First-principles data

## Th2As3S (space group P4mm)
r2SCAN meta-GGA results
formation energy: -1.53 eV/atom

## PbCsI3 (space group P63/mmc)
r²SCAN+rVV10 results
formation energy: -1.16 eV/atom
observed: PbCsI3 (Pnma): formation enthalpy -538.9 kJ/mol (solution calorimetry in DMSO)

## Be4Pd3Rh (space group Im-3m)
r2SCAN meta-GGA results
formation energy: -0.65 eV/atom

## Bi2LiK (space group P4/mmm)
r2SCAN meta-GGA results
formation energy: -0.39 eV/atom

## CuPd2H2 (space group I4/mmm)
r2SCAN meta-GGA results
formation energy: -0.09 eV/atom

## BaB2C4 (space group Ama2)
r2SCAN meta-GGA results
formation energy: -0.30 eV/atom

## WNSCl (space group C2)
r²SCAN+rVV10 results
formation energy: -0.44 eV/atom

## Cu2PdNiSr4 (space group Pmm2)
r2SCAN meta-GGA results
formation energy: -0.17 eV/atom

## PtPdSi2 (space group Pmn21)
r2SCAN meta-GGA results
formation energy: -0.61 eV/atom

## LaLiO2 (space group P4/nmm)
r²SCAN+rVV10 results
formation energy: -2.86 eV/atom

## NbMg3N (space group P-3m1)
DFT (PBEsol) results
formation energy: -0.43 eV/atom

## LiSi2N3 (space group Cmc21)
r²SCAN+rVV10 results
formation energy: -1.37 eV/atom

## Hf2PbBaO6 (space group Fm-3m)
HSE06 hybrid DFT results
formation energy: -2.99 eV/atom

## PtPd2Mg3Ca3 (space group P-62m)
r2SCAN meta-GGA results
formation energy: -0.68 eV/atom

## MAX-phase Nb2GeC
r2SCAN meta-GGA results
formation energy: -0.60 eV/atom

## Ir2Te2ICl (space group Pmm2)
r²SCAN+rVV10 results
formation energy: -0.33 eV/atom

## Li2Ti4N5 (space group P-3m1)
r2SCAN meta-GGA results
formation energy: -1.62 eV/atom

## Co4LaSi3P9 (space group R3)
r2SCAN meta-GGA results
formation energy: -0.60 eV/atom

## MoLiNaO4 (space group Imma)
DFT (PBEsol) results
formation energy: -2.11 eV/atom

## PdSr2C3 (space group P4/mmm)
r2SCAN meta-GGA results
formation energy: -0.11 eV/atom

## Ni2SrSi2 (space group I4/mmm)
r2SCAN meta-GGA results
formation energy: -0.43 eV/atom

## MnNaSb (space group P4/nmm)
r²SCAN+rVV10 results
formation energy: -0.49 eV/atom

## Ni5ThH (space group P3m1)
r2SCAN meta-GGA results
formation energy: -0.30 eV/atom

## GaAlO3 (space group R-3)
r2SCAN meta-GGA results
formation energy: -2.69 eV/atom

## Pt2KPo3 (space group R-3m)
r²SCAN+rVV10 results
formation energy: -0.44 eV/atom

## BaPtAs (space group P63/mmc)
r²SCAN+rVV10 results
formation energy: -1.12 eV/atom

## HfPtSn (space group F-43m)
r²SCAN+rVV10 results
formation energy: -1.09 eV/atom

## NaF (space group P42/m)
r²SCAN+rVV10 results
formation energy: -2.94 eV/atom
observed: NaF (villiaumite, Fm-3m): formation enthalpy -573.6 kJ/mol, or -2.972 eV/atom (298 K)

## PtKAs (space group P213)
r²SCAN+rVV10 results
formation energy: -0.61 eV/atom

## Rh6YAs4 (space group P-6m2)
r2SCAN meta-GGA results
formation energy: -0.75 eV/atom

## K2NbOBr4 (space group P4mm)
r²SCAN+rVV10 results
formation energy: -1.87 eV/atom

## BiLiOS (space group P4/nmm)
r²SCAN+D4 results
formation energy: -1.25 eV/atom